First-principles data

DFT-r2SCAN gives trigonal ordered Ge0.75Si0.25 (P3m1) a formation energy from the elements of 0.0 eV atom⁻¹. DFT-r2SCAN predicts that hexagonal Ti2Fe3Si (P63/mmc) has a formation energy from the elements of -0.5 eV atom⁻¹. As measured, Ti2Fe3Si (alloy, P63/mmc) has a formation enthalpy of -335.4 kJ/mol (isoperibolic calorimetry). DFT-r2SCAN predicts that Nb18N19 (C2) has a formation energy from the elements of -1.3 eV atom⁻¹. DFT-r2SCAN predicts that tetragonal LiMg2Ni3Al2 (P4/mmm) has a formation energy from the elements of -0.4 eV atom⁻¹. DFT-r2SCAN predicts that Zr3In (Pmma) has a formation energy from the elements of -0.3 eV atom⁻¹. DFT-PBEsol gives BaCu2O4 (Pnma) a formation energy from the elements of -1.3 eV atom⁻¹. DFT-r2SCAN predicts that trigonal SrCu2GeSe4 (P3121) has a formation energy from the elements of -0.8 eV atom⁻¹. r²SCAN+U predicts that Ce5Cu2Th2O16 (Fddd) has a formation energy from the elements of -3.4 eV atom⁻¹. DFT-r2SCAN gives rhombohedral ordered Sr0.25Ca0.75HfO3 (R3c) a formation energy from the elements of -3.6 eV atom⁻¹. r²SCAN+rVV10 gives tetragonal SnSe2 (I-42d) a formation energy from the elements of -0.4 eV atom⁻¹. In the lab, SnSe2 (P-3m1) shows a formation enthalpy of -124.7 kJ/mol (298 K). DFT-r2SCAN predicts that ScTi5N6 (C2/m) has a formation energy from the elements of -2.0 eV atom⁻¹. DFT-r2SCAN gives tetragonal PbO (P4/ncc) a formation energy from the elements of -1.2 eV atom⁻¹. Measurements on PbO (phase not stated) find a formation enthalpy of -52.1 kcal/mol (298 K). HSEsol gives orthorhombic Mg31PtTe24S8 (Cmm2) a formation energy from the elements of -1.1 eV atom⁻¹. DFT-HSE06 predicts that orthorhombic BeAlAsTe (Pca21) has a formation energy from the elements of -0.5 eV atom⁻¹. DFT-r2SCAN gives tetragonal NaLaTiO4 (P4/nmm) a formation energy from the elements of -3.3 eV atom⁻¹. r²SCAN+rVV10 gives triclinic Ag3SF (P1) a formation energy from the elements of -0.6 eV atom⁻¹. DFT-r2SCAN predicts that double perovskite LiBa2ReO6 (Fm-3m) has a formation energy from the elements of -2.6 eV atom⁻¹. DFT-r2SCAN predicts that monoclinic Sc6Mg6ReAu11Sn12 (Pm) has a formation energy from the elements of -0.6 eV atom⁻¹. DFT-r2SCAN gives orthorhombic AgTaO3 (Pnn2) a formation energy from the elements of -2.1 eV atom⁻¹. DFT-r2SCAN gives cubic MoAl4 (Im-3m) a formation energy from the elements of -0.1 eV atom⁻¹. DFT-r2SCAN predicts that rhombohedral Ba6Y6RhPd24Zn8 (R3m) has a formation energy from the elements of -0.7 eV atom⁻¹. r²SCAN+rVV10 gives tetragonal Ca3CdO4 (P4/mmm) a formation energy from the elements of -2.8 eV atom⁻¹. DFT-r2SCAN predicts that orthorhombic Pd5Sn (Cmmm) has a formation energy from the elements of -0.3 eV atom⁻¹. DFT-r2SCAN predicts that tetragonal Pd5AuPb2 (P4/mmm) has a formation energy from the elements of -0.2 eV atom⁻¹.